1. BaNbO<sub>3</sub> in No. 194: LDA lattice parameter along the a axis 5.819 Å, length of lattice vector c 13.95 Å
2. orthorhombic NiGe (010) surface, 3.5 Å film: GGA-PBE average nearest-neighbour interatomic distance 2.387 Å, height difference between the highest and lowest nuclei in the film 2.643 Å, minimum nearest-neighbour distance 2.387 Å
3. ScVB4 in Pmmm, neutral B vacancy (site 2 of 2), 24-atom cell: LDA density of electronic states g(E) within roughly 0.4 eV on either side of the Fermi level 0.335 states/eV per atom
4. MoGeO4 in Cmmm, (010) surface, 6.7 Å film: r²SCAN (remark: not the ground state) net spin moment 0.32 Bohr magnetons per atom
5. Hf<sub>2</sub>CSn MAX phase: LAK (remark: doubtful) density of electronic states g(E) within roughly 0.4 eV on either side of the Fermi level 0.319 states/eV per atom
6. ordered In<sub>0.5</sub>Ga<sub>0.5</sub>Se<sub>0.5</sub>Te<sub>0.5</sub> in No. 160, 2D sheet, 2 layers: HSE06@PBE (remark: doubtful) ionization potential 5.59 eV
7. ordered CdTe<sub>0.25</sub>S<sub>0.75</sub> in No. 215: Stillinger-Weber (force field) arithmetic mean of the Voigt and Reuss shear moduli 33.65 GPa, Hill-averaged Young's modulus 84.06 GPa, energy of mixing ΔE<sub>mix</sub> (reference states: CdTe and CdS, both in space group F-43m) 33.92 meV atom⁻¹, Poisson's ratio ν<sub>H</sub> in the Hill approximation 0.249, speed of sound (longitudinal, polycrystalline) 4.406 km s⁻¹, isotropic aggregate V<sub>S</sub> 2.548 km s⁻¹
8. TaSiC<sub>2</sub> in No. 186: MACE-MPA-0 (machine-learned potential) elastic constant C<sub>44</sub> 39.09 GPa
9. ordered Ga<sub>0.5</sub>Al<sub>0.5</sub>Sb (11-20) surface in No. 160, 8.7 Å film: LDA ionization potential 4.76 eV
10. PbSiC<sub>2</sub> (11-20) surface in No. 160, 5.1 Å film: PET-MAD-S 1.6 (machine-learned potential) surface energy γ 0.91 J/m^2
11. CuBiOTe in No. 129: PBEsol+D3 (remark: doubtful: it includes the strain energy of another functional's geometry) formation energy per atom -0.60 eV per atom
12. AgSnTeSe (11-20) surface in No. 160, 6.3 Å film: GGA-PBE density of electronic states g(E) within roughly 0.2 eV on either side of the Fermi level 0.317 states/eV per atom
13. NaSb (001) surface in No. 14, 5.6 Å film: GGA-PBEsol (remark: doubtful: it includes the strain energy of another functional's geometry) surface energy γ 0.26 J/m^2
14. Ta<sub>2</sub>O<sub>5</sub> (010) surface in No. 65, 19.5 Å film: PBE0@PBE ionization potential 7.21 eV
15. pyrargyrite (Ag<sub>3</sub>SbS<sub>3</sub>) in No. 161, Mg substitutional on Sb, 1 in 4: GGA-PBE energy of substitution -0.95 eV
16. chalcopyrite AgGaS<sub>2</sub> (110) surface in No. 122, 4.0 Å film: AM05 electron affinity (EA) 3.32 eV
17. monoclinic ZrO<sub>2</sub> (010) surface in No. 14, 10.5 Å film: LDA calculated E<sub>g</sub> (direct) 2.416 eV [experiment: bulk ZrO2 (monoclinic, P21/c): smallest direct gap 5.3 eV (electron energy loss spectroscopy)]
18. CaCd2P2 in P-3m1: PBE+D3(BJ) calculated E<sub>g</sub> 0.86 eV [experiment: band gap 1.58 eV (powder, photoluminescence)]
19. TaW<sub>2</sub>MoS<sub>8</sub> in No. 156, neutral Ta self-interstitial, 36-atom cell, from the pure elements: optB88-vdW (remark: doubtful: it includes the strain energy of another functional's geometry) ΔE<sub>f</sub> 2.75 eV
20. ordered Mg<sub>0.5</sub>Zn<sub>0.5</sub>Te in No. 160, neutral Zn monovacancy (site 1 of 2), 32-atom cell: optB88-vdW (remark: doubtful: the moment doesn't fit the electron count, so bands are partly filled on this k-mesh) total spin magnetic moment of the cell 1.509 μ_B, maximum site-projected spin moment 0.345 μ_B
21. TiNbO<sub>4</sub> (100) surface in No. 44, 3.9 Å film: MACE-MPA-0 (machine-learned potential) surface energy γ 0.36 J/m^2
22. Ti<sub>3</sub>MoSi<sub>8</sub> in No. 44, neutral Mo-on-Ti antisite defect (site 2 of 2), 36-atom cell: r²SCAN density of electronic states g(E) within roughly 0.4 eV on either side of the Fermi level 0.403 states/eV per atom
23. ordered W<sub>0.5</sub>Mo<sub>0.5</sub>Se<sub>2</sub> in No. 12, 2D sheet, 3 layers: PBE+D3(BJ) electron affinity (EA) 3.93 eV
24. TaNbC in No. 156: PET-OMAD-S (machine-learned potential) volume 13.7 Å^3/atom
25. ordered Mg<sub>0.5</sub>Zn<sub>0.5</sub>O in No. 160: GGA-PBE (remark: doubtful: it includes the strain energy of another functional's geometry) formation energy per atom -1.92 eV per atom
26. GeSb<sub>2</sub>Te<sub>4</sub> in No. 160, 2D sheet, 2 layers: r2SCAN+rVV10 (remark: doubtful) ionization potential 4.21 eV
27. ordered Sc<sub>0.5</sub>In<sub>0.5</sub>N (11-20) surface in No. 166, 9.8 Å film: GGA-PBEsol electron affinity (EA) 3.77 eV
28. WS<sub>2</sub> in No. 194, 2D sheet, 2 layers: RPBE calculated E<sub>g</sub> (direct) 1.938 eV [experiment: bulk WS2 (P63/mmc): smallest direct gap 2.0 eV (300 K, A exciton transition energy, exciton binding not added)]
29. CoPtAl<sub>2</sub> (110) surface in No. 123, 6.4 Å film: GGA-PBE calculated E<sub>g</sub> 0.00 eV
30. Rh in Fm-3m, (001) surface, 17.2 Å film: WC workfunction 5.20 eV [experiment: Rh (fcc, Fm-3m): work function 4.98 eV (298 K)]
31. 3R-MoTe2 in R3m, sheet, 3 layers: HSE06@PBE calculated E<sub>g</sub> 1.27 eV [experiment: MoTe2 (P63/mmc): optical gap 1.1 eV (monolayer, direct)]
32. Al3InAsSb3 in R3m, (11-20) surface, 4.3 Å film: PBEsol+D3(BJ) (remark: doubtful: it includes the strain energy of another functional's geometry) surface energy γ 0.94 J/m^2